Compound  Space group  Functional  Bulk modulus [GPa]  measured
rock-salt CsH  Fm-3m, no. 225  PBE0  10  bulk modulus = 8 GPa (NaCl structure)
B1 CaTe  -  rVV10  38  bulk modulus = 42 GPa (rock-salt)
IrAs3 (iridium arsenide)  Im-3, no. 204  r2SCAN0  160  bulk modulus = 150 GPa (skutterudite)
rutile (TiO2)  -  r2SCANh  244  bulk modulus = 215 GPa (rutile)
WB4 (tungsten boride)  P63/mmc, no. 194  BEEF-vdW  294  WB4 (hexagonal hP10, P63/mmc): bulk modulus = 262.5 GPa (single crystal, 295 K, single-crystal X-ray diffraction under pressure to 54 GPa)
alunite (KAl3(SO4)2(OH)6)  -  r2SCAN+D3, Reuss's bound, as under hydrostatic pressure  62  -
AlSb (aluminum antimonide)  -  r2SCAN+D3  58  bulk modulus = 58.2 GPa (zincblende)
η-TiNi3  P63/mmc, no. 194  DFT-HSE06  213  -
ZnSO4·7H2O  P212121  LAK  29  -
rock-salt PbTe  Fm-3m  LAK  36  bulk modulus = 40.1 GPa
Pb4FeSb6S14  P21/c  HSE06, Reuss's bound, as under hydrostatic pressure  22  -
buetschliite (K2Ca(CO3)2)  -  r2SCAN+D4  55  bulk modulus = 46.9 GPa (single crystal, 295 K, single-crystal and powder synchrotron XRD in a diamond anvil cell)
YCrO4 (yttrium chromium oxide)  I41/amd, no. 141  r2SCANh  140  bulk modulus = 136 GPa (zircon, powder, 300 K, high-pressure XRD)
inverse spinel CoFe2O4  Imma, no. 74  PBE0  196  CoFe2O4 (Fd-3m): bulk modulus = 185.7 GPa
BaZnF4 (barium zinc fluoride)  Cmc21, no. 36  r2SCAN+D4  62  -
magnesite (MgCO3)  R-3c  PBEsol, Reuss's bound, as under hydrostatic pressure  107  bulk modulus = 111 GPa (calcite-type rhombohedral, single crystal, single-crystal XRD under pressure)